DFT results

## lithium tantalum niobium oxide Li<sub>2</sub>TaNbO<sub>6</sub> (R-3)
r2SCAN results
a-axis lattice constant: 5.165 Å
lattice constant c: 13.74 Å
density: 6.021 g/cm³
average nearest-neighbor distance: 1.983 Å

## metallic rhodium (Rh)
LAK results
volume: 14.5 Å^3/atom
observed: volume 13.75 Å³/atom (diffraction)

## WPtSe<sub>2</sub>Te<sub>2</sub> (P2/m)
r2SCAN+rVV10 results
remark: doubtful: it includes the strain energy of another functional's geometry
E<sub>form</sub>: -0.14 eV atom⁻¹

## LiCaSb (P4/nmm)
WC results
E<sub>form</sub>: -0.99 eV atom⁻¹

## aluminum orthophosphate (AlPO<sub>4</sub>) (P6<sub>3</sub>mc), (0001) plane strained biaxially by -2.4%
PBE+D4 results
hole effective mass m<sub>h</sub>* harmonically averaged over directions: 1.564 m0
elastic strain energy: 13.00 meV atom⁻¹
average in-plane stress (tensile positive): -4.865 GPa

## Rh-Pt compound RhPt (R-3m)
PBEsol results
computed energy band gap: 0.00 eV

## Pt-Ta-Ru compound PtTaRu<sub>2</sub> (Fm-3m), in the unit cell of TiTaRu<sub>2</sub>
AM05+SOC results
computed energy band gap: 0.00 eV

## LiSbTe<sub>2</sub> (P-3m1), ε_[0001] = -3%, uniaxial
vdW-DF-cx results
volume: 27.8 Å^3/atom

## ScInO3 (Cm)
r2SCAN+D3(BJ) results
conduction-band effective mass: 0.35 m0

## PtNi3SiGe3 (Pm)
MACE-MPA-0 (machine-learned potential) results
E<sub>form</sub>: -0.40 eV atom⁻¹

## strontium calcium vanadium oxide SrCaVO<sub>4</sub> (I4mm)
PBE+U results
magnetic moment: 0.14 μB/atom

## tetragonal hafnium dioxide, ε = +2.4% along [001], all other strain components zero
PBEsol results
uniaxial tensile stress (negative in compression): 7.051 GPa

## HfGe<sub>2</sub>TiO<sub>8</sub> (Pmm2), ε_[010] = +2%, uniaxial
optB88-vdW results
conduction-band effective mass: 0.38 m0

## magnesium zinc tungsten oxide MgZnW<sub>2</sub>O<sub>8</sub> (P2)
PET-OMat-S (machine-learned potential) results
volume: 11.5 Å^3/atom

## Th-Sn compound Th<sub>2</sub>Sn (I4/mcm), in the unit cell of Th<sub>2</sub>Ge
PET-MAD-S 1.6 (machine-learned potential) results
remark: without LO-TO splitting
highest Γ-point phonon frequency: 199 cm-1

## aluminum antimonide (AlSb)
HSE06 results
computed energy band gap: 1.85 eV
observed: band gap 1.65 eV (300 K)